compound & symmetry & system & experiment & theory & result \\
\hline
BaPbHf2O6 & Pmm2 & +0.8% uniaxial deformation along [001] & - & DFT (PBEsol) & strain energy 0.598 meV atom⁻¹; uniaxial stress (+ tensile, − compressive) 1.854 GPa \\
cubic perovskite LaAlO3 & - & +3% uniaxial deformation along [110] & unstrained LaAlO3 (Pm-3m): volume = 11.08 Å³/atom (diffraction) & PET-OMAD-S (machine-learned potential) & atomic volume 11 Å³/atom \\